DFT results

BeZnGe2As4 in I-4 by DFT (r2SCAN) => elastic tensor component C33 124.9 GPa, elastic tensor component C44 63.68 GPa, polycrystalline Poisson's ratio ν (Hill average) 0.223, longitudinal wave speed c_L in a polycrystal 5.281 km/s, transverse acoustic velocity v_T in polycrystalline form 3.155 km/s, Debye temperature from elastic constants 376.1 K
Pt8Ga in I4/mmm by DFT (PBEsol) => elastic tensor component C33 331.1 GPa, elastic tensor component C44 90.29 GPa, polycrystalline Poisson's ratio ν (Hill average) 0.380, longitudinal wave speed c_L in a polycrystal 4.255 km/s, transverse acoustic velocity v_T in polycrystalline form 1.872 km/s, Debye temperature from elastic constants 255.8 K
tetragonal WO3 in P4/nmm by DFT (r2SCAN) (remark: doubtful: two programs disagree under PBEsol) => elastic tensor component C33 200.4 GPa, polycrystalline Poisson's ratio ν (Hill average) 0.262, longitudinal wave speed c_L in a polycrystal 6.716 km/s
SrPd2Au4 in I4/mmm by DFT (PBEsol) => elastic tensor component C33 215.8 GPa, elastic tensor component C44 32.92 GPa, polycrystalline Poisson's ratio ν (Hill average) 0.361, longitudinal wave speed c_L in a polycrystal 3.604 km/s, transverse acoustic velocity v_T in polycrystalline form 1.682 km/s, Debye temperature from elastic constants 212.9 K
K3InBr4 in I4/mmm by DFT (PBEsol) => elastic tensor component C33 39.24 GPa, elastic tensor component C44 4.12 GPa, polycrystalline Poisson's ratio ν (Hill average) 0.304, longitudinal wave speed c_L in a polycrystal 2.874 km/s, transverse acoustic velocity v_T in polycrystalline form 1.524 km/s, Debye temperature from elastic constants 155.2 K
SnP2O6F2 in P-3 by DFT-LDA => elastic tensor component C33 60.92 GPa, elastic tensor component C44 23.14 GPa, polycrystalline Poisson's ratio ν (Hill average) 0.233
Sc4HfAl2 in R-3m by DFT (PBEsol) => elastic tensor component C33 126.7 GPa, elastic tensor component C44 45.27 GPa, polycrystalline Poisson's ratio ν (Hill average) 0.281, longitudinal wave speed c_L in a polycrystal 5.082 km/s, transverse acoustic velocity v_T in polycrystalline form 2.805 km/s, Debye temperature from elastic constants 338.2 K
Ta2MoN3 in P-6m2 by DFT (PBEsol) => elastic tensor component C33 758.3 GPa, elastic tensor component C44 171.4 GPa, polycrystalline Poisson's ratio ν (Hill average) 0.261, longitudinal wave speed c_L in a polycrystal 6.936 km/s, transverse acoustic velocity v_T in polycrystalline form 3.944 km/s, Debye temperature from elastic constants 598.0 K
Hf2TiVN4 in R-3m by DFT (PBEsol) => elastic tensor component C33 479.0 GPa, elastic tensor component C44 212.5 GPa, polycrystalline Poisson's ratio ν (Hill average) 0.246, longitudinal wave speed c_L in a polycrystal 7.046 km/s, transverse acoustic velocity v_T in polycrystalline form 4.088 km/s, Debye temperature from elastic constants 622.9 K
ordered Ta0.2Nb0.8Mn in P4/mmm by DFT (PBEsol) => elastic tensor component C33 464.6 GPa, elastic tensor component C44 68.86 GPa, polycrystalline Poisson's ratio ν (Hill average) 0.321, longitudinal wave speed c_L in a polycrystal 6.155 km/s, transverse acoustic velocity v_T in polycrystalline form 3.160 km/s, Debye temperature from elastic constants 438.6 K
ordered NbW0.5Mo0.5C2 in P3m1 by DFT (PBEsol) => elastic tensor component C33 824.6 GPa, elastic tensor component C44 144.2 GPa, polycrystalline Poisson's ratio ν (Hill average) 0.273, longitudinal wave speed c_L in a polycrystal 7.596 km/s, transverse acoustic velocity v_T in polycrystalline form 4.248 km/s, Debye temperature from elastic constants 637.9 K
hexagonal Pd2Ge in P-62m by DFT (r2SCAN) => elastic tensor component C33 164.5 GPa, elastic tensor component C44 81.97 GPa, polycrystalline Poisson's ratio ν (Hill average) 0.389, longitudinal wave speed c_L in a polycrystal 4.580 km/s, transverse acoustic velocity v_T in polycrystalline form 1.952 km/s, Debye temperature from elastic constants 266.2 K
Ta4CoSi in I422 by DFT (PBEsol) => elastic tensor component C33 369.3 GPa, elastic tensor component C44 108.1 GPa, polycrystalline Poisson's ratio ν (Hill average) 0.304, longitudinal wave speed c_L in a polycrystal 5.073 km/s, transverse acoustic velocity v_T in polycrystalline form 2.689 km/s, Debye temperature from elastic constants 359.1 K [experiment: Ta4CoSi (P4/mcc): Debye temperature 346 K (polycrystal, calorimetric, heat capacity at 0.6-10 K)]
Sc3Pt2Ag3 in P-62m by hybrid DFT (HSE06) => elastic tensor component C33 124.5 GPa, elastic tensor component C44 43.88 GPa, polycrystalline Poisson's ratio ν (Hill average) 0.329, longitudinal wave speed c_L in a polycrystal 4.043 km/s, transverse acoustic velocity v_T in polycrystalline form 2.041 km/s, Debye temperature from elastic constants 254.9 K
AgCu5 in P4/mmm by DFT (PBEsol) => elastic tensor component C33 172.5 GPa, elastic tensor component C44 82.54 GPa, polycrystalline Poisson's ratio ν (Hill average) 0.357, longitudinal wave speed c_L in a polycrystal 4.809 km/s, transverse acoustic velocity v_T in polycrystalline form 2.270 km/s, Debye temperature from elastic constants 329.9 K
Ti5MoRu4 in P4/mmm by DFT (PBEsol) => elastic tensor component C33 398.2 GPa, elastic tensor component C44 82.85 GPa, polycrystalline Poisson's ratio ν (Hill average) 0.308, longitudinal wave speed c_L in a polycrystal 6.423 km/s, transverse acoustic velocity v_T in polycrystalline form 3.382 km/s, Debye temperature from elastic constants 463.1 K